Computed values

## CdBeZn<sub>2</sub>S<sub>4</sub> (space group P3m1), under +2.25% shear between [1-100] and [0001]
GGA-PBEsol results
remark: without LO-TO splitting
maximum zone-center phonon frequency (no LO-TO splitting): 584 cm⁻¹

## Ag<sub>3</sub>WO<sub>3</sub>F<sub>3</sub> (space group R3)
Hartree-Fock results
remark: doubtful: it relaxed to a cell whose proportions differ from the given one's by over 8%; without LO-TO splitting
maximum zone-center phonon frequency (no LO-TO splitting): 1019 cm⁻¹

## 2H-tungsten diselenide, biaxially strained by +2.25% in the (0001) plane, cell otherwise fixed
rev-vdW-DF2 results
remark: without LO-TO splitting
maximum zone-center phonon frequency (no LO-TO splitting): 294 cm⁻¹
observed: unstrained WSe2 (P63/mmc): highest zone-centre phonon 310 cm⁻¹ (resonant Raman scattering)

## BaAgSi<sub>2</sub>P<sub>3</sub> (space group P2<sub>1</sub>/m)
GGA-PBEsol results
remark: without LO-TO splitting
maximum zone-center phonon frequency (no LO-TO splitting): 495 cm⁻¹

## ordered Cd<sub>0.4</sub>Zn<sub>0.6</sub>S<sub>0.4</sub>Se<sub>0.6</sub> (space group R3m), biaxially strained by +2% in the (11-20) plane, cell otherwise fixed
PET-OMAD-S (machine-learned potential) results
remark: without LO-TO splitting
maximum zone-center phonon frequency (no LO-TO splitting): 303 cm⁻¹

## PtCu<sub>2</sub>Zn<sub>3</sub> (space group P4/mmm), with the lattice vectors of PtAu<sub>2</sub>Zn<sub>3</sub>
GGA-PBEsol results
remark: without LO-TO splitting
maximum zone-center phonon frequency (no LO-TO splitting): 157 cm⁻¹

## Rh<sub>7</sub>Ga (space group Fm-3m)
GFN1-xTB (tight binding) results
remark: without LO-TO splitting
maximum zone-center phonon frequency (no LO-TO splitting): 256 cm⁻¹

## Pd<sub>5</sub>Cd (space group P4/mmm)
HSE06 hybrid DFT results
remark: without LO-TO splitting
maximum zone-center phonon frequency (no LO-TO splitting): 206 cm⁻¹

## Au<sub>2</sub>CuSn (space group P4/mmm)
HSE06 hybrid DFT results
remark: without LO-TO splitting
maximum zone-center phonon frequency (no LO-TO splitting): 140 cm⁻¹

## ordered In<sub>0.25</sub>Ga<sub>0.25</sub>Al<sub>0.5</sub>P (space group Cm), biaxially strained by -4.5% in the (001) plane, cell otherwise fixed
r2SCAN meta-GGA results
remark: without LO-TO splitting
maximum zone-center phonon frequency (no LO-TO splitting): 503 cm⁻¹

## CaPbSn2Te4 (space group P2/m)
r2SCAN meta-GGA results
remark: without LO-TO splitting
maximum zone-center phonon frequency (no LO-TO splitting): 167 cm⁻¹

## ZnRh<sub>2</sub>In (space group Fm-3m)
GGA-PBEsol results
remark: without LO-TO splitting
maximum zone-center phonon frequency (no LO-TO splitting): 211 cm⁻¹